DFT (r2SCAN) predicts that ordered In0.5Ga0.5As (R-3m) has a formation energy from the elements of -0.24 eV atom⁻¹.

In experiments on Cu3SbS4 (I-42m), the formation enthalpy is -248 kJ/mol, or -0.321 eV/atom (powder, 298 K, EMF). r2SCAN+D4 predicts that Cu3SbS4 (P-43m) has a formation energy from the elements of -0.36 eV atom⁻¹.

PET-OMAD-S (machine-learned potential) predicts that vanadium tantalum hafnium carbide (VTa4HfC6) (P-3m1) has a formation energy from the elements of -0.72 eV atom⁻¹.

DFT (r2SCAN) predicts that BaSeI (Immm) has a formation energy from the elements of -1.94 eV atom⁻¹.

DFT (LDA) predicts that cesium thallium copper chloride (CsTlCu2Cl4) (I222) has a formation energy from the elements of -1.05 eV atom⁻¹.

DFT (LDA) predicts that the Ba-Ag-Au compound Ba2AgAu (P3m1) (remark: doubtful: it includes the strain energy of another functional's geometry) has a formation energy from the elements of -0.20 eV atom⁻¹.

DFT (r2SCAN) gives TaCo2Ni (P4/mmm) a formation energy from the elements of -0.19 eV atom⁻¹.

PET-OMat-S (machine-learned potential) predicts that In2GaP2Bi (Cm) has a formation energy from the elements of -0.12 eV atom⁻¹.

DFT-PBEsol gives CsMgAuTe2 (Cmme) a formation energy from the elements of -0.73 eV atom⁻¹.

DFT (r2SCAN) predicts that InSc4SiC2 (P-6m2) has a formation energy from the elements of -0.70 eV atom⁻¹.

r2SCAN+D3(BJ)-ATM gives HfLuSbO6 (P312) a formation energy from the elements of -2.95 eV atom⁻¹.

AM05 gives the W-Co compound WCo2 (Immm) (remark: doubtful: it includes the strain energy of another functional's geometry) a formation energy from the elements of 0.02 eV atom⁻¹.

AM05 gives barium strontium calcium antimonide (Ba3SrCa4Sb4) (Amm2) (remark: doubtful: it includes the strain energy of another functional's geometry) a formation energy from the elements of -0.93 eV atom⁻¹.

SCAN predicts that the Ta-Cu-Al compound Ta2CuAl (I4/mmm) (remark: doubtful: it includes the strain energy of another functional's geometry) has a formation energy from the elements of -0.14 eV atom⁻¹.

hybrid DFT (HSE06) gives Ge3Si (P3m1) (remark: doubtful: it includes the strain energy of another functional's geometry) a formation energy from the elements of 0.02 eV atom⁻¹.

MACE-MPA-0 (machine-learned potential) predicts that titanium molybdenum boride (Ti2MoB6) (P6/mmm) has a formation energy from the elements of -0.84 eV atom⁻¹.

hybrid DFT (HSE06) gives NaAg3ZrS4 (P-43m) a formation energy from the elements of -0.90 eV atom⁻¹.

optB88-vdW predicts that Sr2Sn4SbAs3 (Cm) has a formation energy from the elements of -0.55 eV atom⁻¹.

PET-MAD-S 1.6 (machine-learned potential) gives francium barium fluoride (FrBa2F5) (I4/mmm) a formation energy from the elements of -3.72 eV atom⁻¹.

DFT (LDA) gives the Zr-Pt-Ga compound ZrPtGa2 (Cmcm) (remark: doubtful: it includes the strain energy of another functional's geometry) a formation energy from the elements of -0.83 eV atom⁻¹.

PET-OMat-S (machine-learned potential) gives InB3N3P (R3m) a formation energy from the elements of -0.17 eV atom⁻¹.

DFT-PBEsol predicts that Rb2AsBr5 (I4mm) has a formation energy from the elements of -1.26 eV atom⁻¹.

DFT (LDA) predicts that the La-Zn-Al compound LaZnAl (Imma) has a formation energy from the elements of -0.43 eV atom⁻¹.

RPA@r2SCAN predicts that the Sc-Hf-Cu compound Sc2HfCu (P4/mmm) has a formation energy from the elements of -0.09 eV atom⁻¹.